* O (oxygen) in P4<sub>2</sub>/mnm, at 4 GPa: LDA largest spin moment on one atom 0.529 μB
* NiSr<sub>2</sub>O<sub>4</sub> in I4/mmm, spins alternating (101) planes: HSE06 largest spin moment on one atom 0.645 μB
* Sr<sub>2</sub>FeNbO<sub>6</sub> (strontium iron niobate) in C2/m, +1.2% uniaxial strain along [010]: HISS (remark: not the ground state) largest spin moment on one atom 4.246 μB, energy relative to the unstrained cell 1.445 meV/atom, uniaxial stress, positive in tension 3.149 GPa
* hexagonal CsNiF3 in P63/mmc, spins alternating (0001) planes: PBEsol largest spin moment on one atom 1.646 μB, energy relative to the ferromagnetic start 15.10 meV per Ni atom; vs experimental value: CsNiF3 (P63/mmc): ordered moment = 2.26 μB (for Ni, neutron diffraction)
* CuGeF4 in C2/c, at 6 GPa: r²SCAN largest spin moment on one atom 0.758 μB
* L12 Pt<sub>3</sub>Mn, spins parallel: r²SCAN largest spin moment on one atom 4.120 μB; vs experimental value: Pt3Mn (Pm-3m): ordered moment = 3.6 μB (for Mn)
* cubic Al<sub>3</sub>Pu, +1.5% biaxial strain in the (001) plane: PBEsol (remark: doubtful: the result may have an error that comes from the set-up or the analysis) largest spin moment on one atom 4.856 μB
* CrInCs<sub>2</sub>Cl<sub>6</sub> in Fm-3m, on the lattice of Cs2InCrBr6: PBEsol largest spin moment on one atom 2.804 μB
* MoPO5 in C2/c, #15, under an applied pressure of 2 GPa: HSE06 largest spin moment on one atom 0.876 μB
* IrCs<sub>4</sub>S<sub>4</sub> in C2/m, -1.5% uniaxial strain along [100]: r²SCAN (remark: not the ground state) largest spin moment on one atom 1.378 μB, energy relative to the unstrained cell 0.393 meV/atom, uniaxial stress, positive in tension -0.231 GPa
* Cr<sub>2</sub>BaO<sub>5</sub> in Pmmn, +4.5% uniaxial strain along [001]: r²SCAN (remark: doubtful: the result may have an error that comes from the set-up or the analysis) largest spin moment on one atom 1.602 μB
* SnCrO<sub>2</sub> in P6<sub>3</sub>/mmc, spins 90° spiral: PBEsol largest spin moment on one atom 2.831 μB, energy relative to the parallel start 1.504 meV per Cr atom
* Mn<sub>2</sub>BaNP in Cmcm: HSE06 (remark: not the ground state) largest spin moment on one atom 3.223 μB
* MgNi<sub>3</sub> in I4/mmm: PBEsol+SOC largest spin moment on one atom 0.424 μB, largest orbital moment on one atom, in size 0.057 μB
* NaMnSi2O6 in C2/c, spins ferromagnetic: r²SCAN largest spin moment on one atom 3.715 μB
* GaFe<sub>2</sub>AgTe<sub>4</sub> in C2: HSE06 largest spin moment on one atom 3.524 μB